AlSe in Fm-3m, cubic was studied in HSE, where its computed band gap equals 0.00 eV.
MoCo4Pt in F-43m, cubic was studied in r²SCAN (remark: doubtful), where its magnetic moment equals 1.05 μB/atom.
Li3AgH4S4 in P2, monoclinic was studied in HSE, where its hole mass (harmonic mean over directions) equals 0.988 m_e.
LaAlTeSe in Pm, monoclinic (m/n superlattice, m = 1, n = 1) was studied in vdW-DF-C09, where its formation energy equals -1.22 eV/atom.
TiNbNi2Cu2 in P-3m1, trigonal was studied in SCAN, where its density of states within about 0.4 eV of the Fermi level equals 0.863 states/eV per atom.
Within MS-B86bl, TiNbC in P3m1, trigonal (m/n superlattice, m = 1, n = 1) (remark: doubtful: it includes the strain energy of another functional's geometry) is found to have a formation energy of -0.58 eV/atom.
Within HSE, tetragonal perovskite KNbO3 is found to have a volume of 12.9 Å³/atom. When it is measured, the volume is 12.98 Å³/atom (diffraction).
BaGa3Si in I4mm, tetragonal was studied in PET-MAD-S 1.6 (machine-learned potential), where its volume equals 21.8 Å³/atom.
Within r²SCAN, KO in Cmce, orthorhombic is found to have an onset of strong absorption (10 per μm) of 3.817 eV, a reflectance at 589 nm of 5.993 %, a refractive index at 589 nm of 1.648, an extinction coefficient at 589 nm of 0.000, a refractive index at 193 nm of 1.874 and an extinction coefficient at 193 nm of 0.153.
BaGa3Ge in I4mm was studied in r²SCAN, where its density equals 6.146 g/cm³, its mean distance to the nearest neighbour equals 2.790 Å, its lattice constant a equals 4.697 Å, its lattice constant c equals 10.27 Å and its mean distance from Ge to its 5 nearest neighbours equals 2.672 Å.
Within vdW-DF-cx, ZrIr2Si in Cmcm, orthorhombic (remark: doubtful: it includes the strain energy of another functional's geometry) is found to have a formation energy of -0.97 eV/atom.
Within GGA-PBEsol, Ce2CuAgO2S2 in P-4m2, tetragonal (m/n superlattice, m = 1, n = 1) is found to have a formation energy of -1.94 eV/atom.
Within r²SCAN, Ga2AlInO4 in R-3m, rhombohedral (m/n superlattice, m = 2, n = 2) is found to have a density of states within about 0.4 eV of the Fermi level of 0.059 states/eV per atom.
CoIr2Si2 in P-3m1 was studied in HSE, where its bulk modulus equals 251 GPa.
TaCo4Cu in F-43m, cubic was studied in PET-OMat-S (machine-learned potential), where its volume equals 12.0 Å³/atom.
KBrF in I4/mmm, tetragonal was studied in PET-MAD-S 1.6+D3(BJ) (machine-learned potential), where its volume equals 23.4 Å³/atom.
Within r²SCAN+rVV10, Ba2AgIrS4 in Amm2, orthorhombic (m/n superlattice, m = 2, n = 2) is found to have a volume of 25.4 Å³/atom.
CeSnO4 in P4/nmm, tetragonal (m/n superlattice, m = 2, n = 2) was studied in r²SCAN+D3(BJ)-ATM, where its volume equals 12.1 Å³/atom.
Ni2GaSnAl in P2/c, monoclinic (m/n superlattice, m = 2, n = 2) was studied in PET-OMat-S (machine-learned potential), where its formation energy equals -0.35 eV/atom.
Within GGA-PBEsol, Ir4Co3Ni3 in P4/mmm (1 + 1 superlattice) is found to have a computed band gap of 0.00 eV.
CsKCAs2 in C2/m, monoclinic (m/n superlattice, m = 2, n = 2) was studied in r²SCAN+D3(BJ), where its volume equals 35.5 Å³/atom.
Within HSE, EuAuAs in P63/mmc, hexagonal is found to have a density of states within about 0.4 eV of the Fermi level of 0.076 states/eV per atom, a spin polarisation near the Fermi level of 65.56 % and a largest spin moment on one atom of 6.707 μB.
Within GGA-PBEsol, Ti6InSn in Pmm2, orthorhombic (m/n superlattice, m = 1, n = 1) is found to have a volume of 17.4 Å³/atom.
Within r²SCAN, Zr6Si2BC in Amm2, orthorhombic (m/n superlattice, m = 2, n = 2) is found to have a mean distance from B to its 6 nearest neighbours of 2.381 Å.
Within PET-MAD-S 1.6 (machine-learned potential), Lu2SbAs in R-3m is found to have a bulk modulus of 74 GPa.
Within DFT-LDA, SrCaGe2N2 in P4mm, tetragonal (m/n superlattice, m = 1, n = 1) is found to have a formation energy of -0.82 eV/atom.
fergusonite LuNbO4 was studied in HSE, where its density equals 7.729 g/cm³, its mean distance to the nearest neighbour equals 1.937 Å, its lattice constant a equals 6.984 Å, its lattice constant b equals 10.86 Å, its lattice constant c equals 5.040 Å and its β of the conventional cell equals 131.8 °. Experiment gives LuNbO4 (C2/c) a = 6.981, b = 10.827, c = 5.041 Å (single crystal, single-crystal X-ray diffraction, on the paper's own axes).
Cs2LuScTe4 in R-3m, rhombohedral (m/n superlattice, m = 2, n = 2) was studied in GGA-PBEsol, where its formation energy equals -1.28 eV/atom.
ZrRhPdAg in Pmmm was studied in SOGGA, where its density of states within about 0.4 eV of the Fermi level equals 0.311 states/eV per atom.
Ti2CrCo in P4/mmm, tetragonal was studied in r²SCAN, where its density of states within about 0.4 eV of the Fermi level equals 0.903 states/eV per atom.
CdHgAs2P2 in C2, monoclinic (m/n superlattice, m = 1, n = 1) was studied in GGA-PBEsol, where its formation energy equals 0.01 eV/atom.
Within MACE-MPA-0+D3(BJ) (machine-learned potential), InGaP2 in P3m1, trigonal (m/n superlattice, m = 2, n = 2) is found to have a bulk modulus of 74 GPa.